Boltzmann equation in r2SCAN run on ilmenite lithium niobate finished: relative coherence contribution to the lattice thermal conductivity at 300 K (BTE, r2SCAN) = 19.38 %, r2SCAN Boltzmann-transport lattice thermal conductivity anisotropy (highest/lowest direction) at 300 K = 1.38, lowest principal lattice thermal conductivity at 300 K from the phonon Boltzmann equation with r2SCAN force constants = 2.31 W m-1 K-1, mean relative phonon linewidth at 300 K (BTE, r2SCAN) = 7.49 %, average lattice thermal conductivity at 300 K (r2SCAN) = 2.89 W m-1 K-1; vs measured: LiNbO3 (R3c): thermal conductivity 4.6 W/(m K)
r2SCAN+rVV10 run on Cs2Cu2ZrS4 (space group #21) finished: average volume per atom = 25 Å3/atom
DFT (r2SCAN) run on CaGeO3 (space group C2/c) finished: average volume per atom = 13 Å3/atom; vs measured: CaGeO3 (Pnma): volume 10.32 Å³/atom (diffraction)
Boltzmann equation in the hybrid HSE06 run on lanthanum(III) tungstate (space group #15) finished: proportion of lattice thermal conductivity due to interband phonon tunnelling at 300 K (Boltzmann transport, HSE06) = 18.12 %, ratio of maximum to minimum directional lattice thermal conductivity at 300 K from the Boltzmann transport equation with HSE06 = 1.23, κL along the lowest-κL direction (HSE06, 300 K) = 1.70 W m-1 K-1, mean ratio of phonon linewidth to phonon frequency at 300 K from the Boltzmann equation with HSE06 force constants = 2.60 %, mean phonon thermal conductivity at 300 K from Boltzmann transport with the HSE06 hybrid functional = 1.83 W m-1 K-1
DFT (r2SCAN) run on ZnAlON (space group #26), (010) face finished: surface energy σ = 1.8 J/m^2
hybrid DFT (HSE06) run on YCuW2O8 (space group #13) (remark: without LO-TO splitting) finished: maximum zone-center phonon frequency (no LO-TO splitting) = 922 cm⁻¹
DFT (r2SCAN) run on TmMn6Sn6 (space group #191), (10-11) face finished: surface energy σ = 0.9 J/m^2
r2SCAN+U run on Cu2NiO2 (space group #15) finished: Λ50 (r2SCAN+U phonon BTE, 300 K) = 15.0 nm, four-phonon contribution to the total scattering rate of heat-carrying phonons at 300 K (BTE, r2SCAN+U) = 16.0 %
r2SCAN+rVV10 run on Sc6O (space group P-31m) finished: largest site-resolved magnetic moment = 0.18 μ_B, saturation magnetization = 0.00 T, spin polarization ratio at the Fermi energy (absolute value) = 0.00 %, energy gain of the FM state over the most stable alternative spin configuration = -5 meV per magnetic atom
DFT (r2SCAN) run on Zr5Sn3O (space group #193) finished: bandwidth of hyperbolic dispersion = 0.00 eV, chroma √(a*² + b*²) = 2, L* value = 74.9, CIELAB red–green component = 2, b* = 1, lowest plasma energy ħω_p over all polarisations = 2.19 eV
DFT (r2SCAN) run on Tb2PtAl4Ge2 (space group #139) (remark: 4f moments left out) finished: magnetic moment = 0.0 μ_B/atom
r2SCAN+DMFT at 600 K with a fixed double counting run on MnFeSi2 (space group #4) finished: relative resistivity variation (assumed scattering rate 1/τ → 0.1/τ) = 55 %
r2SCAN+rVV10 run on Bi10Se3 (space group #166) finished: G = 19 GPa, E-modulus = 50 GPa
r2SCAN+rVV10 run on Er4O4S3 (space group #38) finished: crystal density = 7.79 g/cm³, ΔE vs. competing phases = 27 meV atom⁻¹
r2SCANh run on Sr4Ta2O9 (space group #165) finished: average volume per atom = 15 Å3/atom
Boltzmann equation in r2SCAN, with In's mass set to 27 run on InAl2N3 (space group #186), temperature: 300, mass of: In, mass: 27.0 finished: off-diagonal share of the phonon thermal conductivity at 300 K from r2SCAN Boltzmann transport with one atomic species assigned a different mass = 0.00 %, r2SCAN BTE 4ph share of heat-carrying phonon scattering at T = 300 K with mass substitution on one element = 3.0 %, mean free path above which phonons carry half of the heat at 300 K (Boltzmann transport equation, r²SCAN, altered mass for one element) = 160.1 nm, a-axis lattice thermal conductivity κ_lat at 300 K with mass substitution on one element (r2SCAN, phonon BTE) = 129.68 W m-1 K-1, κl,b (300 K, BTE, r2SCAN, mass substitution on one element) = 129.68 W m-1 K-1, c-axis lattice thermal conductivity at 300 K from the Boltzmann transport equation in r2SCAN with the atomic mass of one element altered = 75.73 W m-1 K-1
r2SCAN+U, at 0 K, by one route run on Bi2FeGaO6 (space group #1) finished: spontaneous polarization = 152.7 μC cm⁻²
DFT (r2SCAN) run on Ga2GeS (space group I-42d) finished: highest principal lattice thermal conductivity (LTC) at 300 K from an r2SCAN phonon BTE calculation = 9.37 W m-1 K-1
r2SCAN+rVV10 run on Tl4GeS4 (space group #9), (22-1) face finished: surface energy σ = 0.3 J/m^2
r2SCAN+rVV10 run on Ba2CuGeSi2 (space group #69) finished: magnetic moment = 0.0 μ_B/atom
r2SCAN+U run on Li4CrSbO6 (space group #5) finished: largest site-resolved magnetic moment = 2.44 μ_B, saturation magnetization = 0.00 T, energy gain of the FM state over the most stable alternative spin configuration = -4 meV per magnetic atom
Ziman's formula (on r2SCAN's electron-phonon coupling, with PBEsol's spin-orbit correction) run on TiTaTc2 (space group #225) finished: d ln ρe-ph/dT at T = 300 K (r2SCAN, SOC-corrected where applicable) = 0.384 % per K
hybrid DFT (HSE06) run on Cu2HgSiTe2Se2 (space group C2) finished: calculated minimum direct energy gap = 0.80 eV, calculated band gap including spin-orbit coupling = 0.69 eV
r2SCAN, for the best-conducting or the mean polarisation run on Mn3As (space group #63) (remark: above a zero of ε1 at 0.73 eV that is too damped to count) finished: lowest plasmon energy for the electric field along the most conductive direction or averaged over directions = 16.61 eV
DFT (r2SCAN) run on Pr2Pd4P3 (space group #119), (114) face finished: workfunction = 3.9 eV
PBEsol, Reuss's bound at 300 K run on hexagonal Ni3In finished: Reuss lower bound on the bulk modulus at T = 300 K from GGA-PBEsol = 164.6 GPa
DFT (r2SCAN) run on 2H-silver finished: ρph(300 K) along the best-conducting direction (r2SCAN, SOC-corrected where applicable) = 1.94 uOhm cm
r2SCANh run on ZrSn(BO3)2 (space group #148) finished: average volume per atom = 12 Å3/atom
r2SCAN+rVV10 run on HoIr3Ge7 (space group R-3c) finished: ΔHf = -0.5 eV per atom
DFT (r2SCAN) run on Mg2AlCr3S8 (space group #166) finished: average volume per atom = 19 Å3/atom
the Boltzmann equation for a metal (on r2SCAN's electron-phonon coupling, with PBEsol's spin-orbit correction) run on GeSbTe3 (space group #160) (remark: relaxed again to a c axis 6% longer than its try's) finished: electronic mean free path ℓ at T = 300 K from r²SCAN, with any spin–orbit coupling correction included = 4.3 nm, phonon-limited electrical resistivity at 300 K (r2SCAN, including any spin-orbit correction) = 59.83 uOhm cm
DFT (r2SCAN) run on AgCd2GaO4 (space group #121) finished: r2SCAN BTE mean free path Λ50 at 50% thermal conductivity accumulation at 300 K = 2.7 nm, four-phonon (4ph) share of scattering among the phonons responsible for heat transport at 300 K from the Peierls–Boltzmann equation in r2SCAN = 38.0 %